Simulation summary

compound  space group  case  experiment  theory  remark  result
Na3TeO3F3  R3, #146  at 3 GPa  -  r2SCAN meta-GGA  -  cell volume per atom 12.6 Å³ per atom
bismuth oxyselenide  I4/mmm, #139  -  formation enthalpy = -438 kJ/mol (give or take 0.035, at 298 K, from decomposition pressures)  DFT-LDA  -  formation energy per atom -1.19 eV per atom
HfZrPd2  Pmmm, #47  -  -  HSE06 hybrid DFT  -  minimum optical phonon frequency ω_min at the Γ point (imaginary modes negative) 77.41 cm⁻¹
TaNb2CN2  Cm, #8  -  -  r²SCAN-L  -  DOS near EF (about ±0.2 eV) 0.482 states/eV per atom
α-krypton(II) fluoride  -  at 8 GPa  -  HSE06+D3  -  minimum optical phonon frequency ω_min at the Γ point (imaginary modes negative) 217.6 cm⁻¹
KIBr2  P63/mmc, #194  -  -  SevenNet-l3i5 (machine-learned potential)  -  cell volume per atom 49.3 Å³ per atom
YSc2InN4  I4/mmm  -  -  DFT (PBEsol)  -  effective mass of electrons 0.30 m0
LaYMn2Rh2P4  C222  -  -  DFT (PBEsol)  without LO-TO splitting  highest phonon wavenumber at q = 0 (without LO–TO splitting) 432 cm⁻¹
HfPd2Al  P63/mmc  -  -  HISS  -  DOS near EF (about ±0.2 eV) 0.389 states/eV per atom
xenon  P63/mmc, #194  at 3 GPa  Xe (fcc, Fm-3m) at ambient pressure: exciton binding energy = 1.02 eV (Wannier series Rydberg, fitted for n >= 2); Xe (solid, Fm-3m) at ambient pressure: refractive index = 1.49 (40 K)  HSE06+BSE  -  exciton binding energy (lowest direct state) 0.650 eV; lowest optically allowed excitonic transition energy 6.962 eV; n_BSE(589 nm) 1.837
InGa3Sb3As  Cm, #8  -  -  HSE06 hybrid DFT  -  DOS near EF (about ±0.2 eV) 0.008 states/eV per atom
Ta8AlGaGe2  P422, #89  -  -  r2SCAN meta-GGA  -  minimum optical phonon frequency ω_min at the Γ point (imaginary modes negative) 95.17 cm⁻¹
Hf3VN4  Pmmm  -  -  DFT (PBEsol)  without LO-TO splitting  highest phonon wavenumber at q = 0 (without LO–TO splitting) 594 cm⁻¹
ZnPdAu6  I4/mmm, #139  on the lattice of CdPdAu6  -  HSE06 hybrid DFT  -  minimum optical phonon frequency ω_min at the Γ point (imaginary modes negative) 48.87 cm⁻¹
Si4S7O  P1, #1  -  -  DFT (PBEsol)  -  cell volume per atom 20.9 Å³ per atom
Pt2Mo-type MoNi2  Immm  -4.5% biaxial strain in the (001) plane  -  r2SCAN meta-GGA  without LO-TO splitting  highest phonon wavenumber at q = 0 (without LO–TO splitting) 297 cm⁻¹
Cs3AgF4  Immm, #71  -  -  HSE06 hybrid DFT  -  theoretical band gap 4.06 eV
CdHgSeTe  Pm, #6  +1.6% uniaxial strain along [001]  -  r2SCAN meta-GGA  -  minimum optical phonon frequency ω_min at the Γ point (imaginary modes negative) 19.44 cm⁻¹
LaCuHfS4  Imma, #74  -  -  PBE0+SOC  -  theoretical minimum direct energy gap 1.924 eV
Ta5Cr  P-3m1, #164  -  -  HSE06 hybrid DFT  -  bulk elastic modulus 200 GPa
RbSrTlCl6  P312  -  -  r2SCAN meta-GGA  -  formation energy per atom -1.84 eV per atom
Na2HgSiS3Se  Cm, #8  on the lattice of Ag2HgSiS3Se  -  HSE06 hybrid DFT  -  mean nearest-neighbour (NN) spacing 2.304 Å; mean distance between the sodium site and the 4 closest atoms 2.623 Å
Mn3Co4Ge  I4/mmm, #139  +1.6% biaxial strain in the (100) plane  -  HSE06 hybrid DFT  -  DOS near EF (about ±0.2 eV) 0.429 states/eV per atom; spin polarization P close to the Fermi level -37.03 %; maximum atom-resolved spin moment 3.925 Bohr magnetons
LaTeF  P-6m2, #187  -  -  DFT (PBEsol)  -  cell volume per atom 23.4 Å³ per atom